First-principles data

[MACE-MPA-0 (machine-learned potential)] SrMg2Sb2O8 [P-3]: elastic modulus C44 = 14.55 GPa, Poisson's ratio (Voigt–Reuss–Hill average) = 0.356, vL (polycrystal) = 4.930 km s⁻¹, aggregate shear-wave velocity VS = 2.328 km s⁻¹, elastic Debye temperature θD = 297.9 K
[DFT-r2SCAN] Mg3Hg5S8 (magnesium mercury sulfide) [No. 160]: ΔEf = -0.73 eV per atom
[DFT-PBEsol] cubic BaVO3, uniaxial [111] strain of -3%: lattice constant a = 3.877 angstrom, density = 6.736 g/cm3, avg. NN distance rNN = 2.093 angstrom, shortest Ba–neighbor distance in the first coordination shell = 2.708 angstrom, distance from Ba to its farthest first-shell neighbor = 2.775 angstrom, mean strain normal to the load axis = 0.678 %; vs experiment: unstrained BaVO3 (Pm-3m): a = 3.943 Å (295 K, Rietveld analysis of diffraction data)
[DD-PBE0] C2H4O2SSe [No. 7], uniaxial [010] strain of -1%: calculated smallest direct gap = 6.245 eV